First-principles data

* Zr3W2 (I4/mmm), -0.8% uniaxial strain along [001]: MACE-MPA-0 (machine-learned potential) strain-induced change in total energy 0.406 meV per atom, axial stress under uniaxial loading (tensile positive) -0.773 GPa
* Fe3Mo (P6_3/mmc, #194): r2SCAN meta-GGA (remark: doubtful: it relaxed to a cell whose proportions differ from the given one's by over 8%) E_form 0.3 eV per atom
* Br4Cs2F2S (I4/mmm, #139): TASK electron effective mass 1.07 m0
* NiSi4Ti (F222, #22), on the lattice of TiNiGe4: HSE06 hybrid DFT mean density of states in a window of roughly ±0.2 eV centred on E_F 0.393 states/eV per atom
* C6CrSi4Zr (Pmm2, #25), -1% uniaxial strain along [001]: r2SCAN meta-GGA length of lattice vector a 3.168 angstrom, b-axis lattice constant 3.177 angstrom, c lattice constant 13.56 angstrom, mass per unit volume 3.987 g cm⁻³, mean NN distance 1.921 angstrom, minimum distance from Cr to its nearest neighbors 1.908 angstrom
* MoNTa (P4/nmm, #129): r2SCAN meta-GGA length of lattice vector a 3.081 angstrom, c lattice constant 7.830 angstrom, mass per unit volume 12.99 g cm⁻³, mean NN distance 2.196 angstrom, minimum distance from Mo to its nearest neighbors 2.191 angstrom, longest center-to-vertex distance in the Mo coordination polyhedron 2.191 angstrom; vs measured: a = 3.081, c = 7.8 Å (Z phase, filled θ-CuTi type)
* SnZn3 (Pm-3m), on the lattice of SnNi3: SevenNet-0 (machine-learned potential) polycrystalline shear modulus in the Voigt-Reuss-Hill approximation 51.75 GPa, aggregate Young's modulus Y (VRH) 143.1 GPa, elastic stiffness c11 251.3 GPa, elastic stiffness c12 178.7 GPa, elastic stiffness c44 65.66 GPa, ν (Hill average) 0.383
* Ba2MnMoO6 (I4/m), on the lattice of Sr2MnMoO6: HSE06 hybrid DFT (remark: doubtful) computed band-gap energy 0.0 eV
* ordered Mg0.25Cd0.25Hg0.5Se (P3m1, #156), P3m1 order with 40% unlike pairs: HSE06 hybrid DFT length of lattice vector a 4.334 angstrom, c lattice constant 14.08 angstrom, mass per unit volume 6.190 g cm⁻³, mean NN distance 2.637 angstrom
* Mg2FeO4 (Cmmm), spins 120° spiral: GGA-PBEsol (remark: doubtful: the smearing may have much effect on the result) energy difference E − E(ferromagnetic start) -0.996 meV per Fe atom
* LiYbAg2Sb2 (P-3m1), +1.5% biaxial strain in the (0001) plane: v2-sregTM (remark: 4f levels left out) computed band-gap energy 0.0 eV
* ScAgTe2 (P3m1): GGA-PBEsol volume per atom 28 Å^3/atom
* CoGeMn (P6_3/mmc, #194), -2.25% uniaxial strain along [11-20]: HISS mean density of states in a window of roughly ±0.2 eV centred on E_F 0.207 states/eV per atom, spin polarization P close to the Fermi level -4.30 %, largest local magnetic moment (spin contribution) 3.881 Bohr magnetons; vs measured: CoGeMn (hexagonal Ni2In-type, P63/mmc): ordered moment = 2.4 μB (for Mn, NMR)
* AsInS2 (R-3m, #166): HSE06 hybrid DFT mean density of states in a window of roughly ±0.2 eV centred on E_F 0.159 states/eV per atom, average electron speed at the Fermi level 9.496 10⁵ m/s
* AgCd2Cu3Se4Si2Te4 (C2, #5): TASK hole effective mass m_h* harmonically averaged over directions 0.359 m0
* LaN2OTa (P3_221, #154): HSEsol computed lowest direct band-gap energy E_dir 2.332 eV, hole effective mass m_h* harmonically averaged over directions 1.026 m0, median energy of optical excitations 6.035 eV; vs measured: LaN2OTa (alloy, Imma): band gap = 2.0 eV (optical measurement)
* Al2Mn (P4/mmm, #123): GGA-PBEsol bulk elastic modulus 109 GPa
* Ag7Co (Fm-3m, #225): HSE06 hybrid DFT (remark: not the ground state) computed band-gap energy 0.0 eV
* As2S2Se (R-3m, #166), +0.75% biaxial strain in the (0001) plane: r2SCAN meta-GGA hole effective mass m_h* harmonically averaged over directions 0.568 m0
* Fr2NaLiSe2 (P-4m2): HSE06 hybrid DFT computed lowest direct band-gap energy E_dir 2.752 eV, median energy of optical excitations 6.454 eV
* AgINi2O6 (R3, #146), +1% biaxial strain in the (0001) plane: HSE06 hybrid DFT (remark: not the ground state) lattice strain perpendicular to the (0001) planes -0.830 %
* Au4Ca5Mg (P4/mmm, #123): r2SCAN meta-GGA mean density of states in a window of roughly ±0.2 eV centred on E_F 0.651 states/eV per atom
* ordered Ba0.75Sr0.25Mg (P4/mmm, #123), -1.5% uniaxial strain along [001]: DFT-LDA (remark: doubtful) strain-induced change in total energy 0.277 meV per atom
* BaPb3S4 (Cmmm): PET-OMat-S (machine-learned potential) frequency of the lowest Γ-point optical mode (negative values denote imaginary frequencies) -70.29 cm⁻¹
* InSiTe3 (P-31m), +3% shear strain between [11-20] and [1-100]: HSE03 computed band-gap energy 0.8 eV
* SrRuCoO6 (P-31m): GGA-PBEsol mean density of states in a window of roughly ±0.4 eV centred on E_F 0.567 states/eV per atom, spin polarization P close to the Fermi level -28.20 %, largest local magnetic moment (spin contribution) 1.129 Bohr magnetons, energy difference ΔE with respect to the P312 ordered configuration 65.30 meV per atom
* Mn3Sb8Y5 (R-3m, #166): MACE-MPA-0 (machine-learned potential) E_form -0.6 eV per atom
* Mg3Ni (Pm-3m, #221): r2SCAN meta-GGA mean density of states in a window of roughly ±0.2 eV centred on E_F 0.409 states/eV per atom, average electron speed at the Fermi level 7.687 10⁵ m/s, polycrystalline shear modulus in the Voigt-Reuss-Hill approximation 31.88 GPa, aggregate Young's modulus Y (VRH) 81.76 GPa, elastic stiffness c11 78.46 GPa, elastic stiffness c12 54.62 GPa
* TiHf2NbO8 (Cm): GGA-PBEsol E_form -3.2 eV per atom
* ordered PbMg0.5Zn0.5Te2 (Pmmm, #47): WC mean density of states in a window of roughly ±0.2 eV centred on E_F 0.244 states/eV per atom
* PtRu2W (Amm2, #38), -3% biaxial strain in the (001) plane: PET-OMat-S (machine-learned potential) volume per atom 14 Å^3/atom
* Ag2AlS2ScTe2 (C2, #5): r2SCAN meta-GGA hole effective mass m_h* harmonically averaged over directions 0.869 m0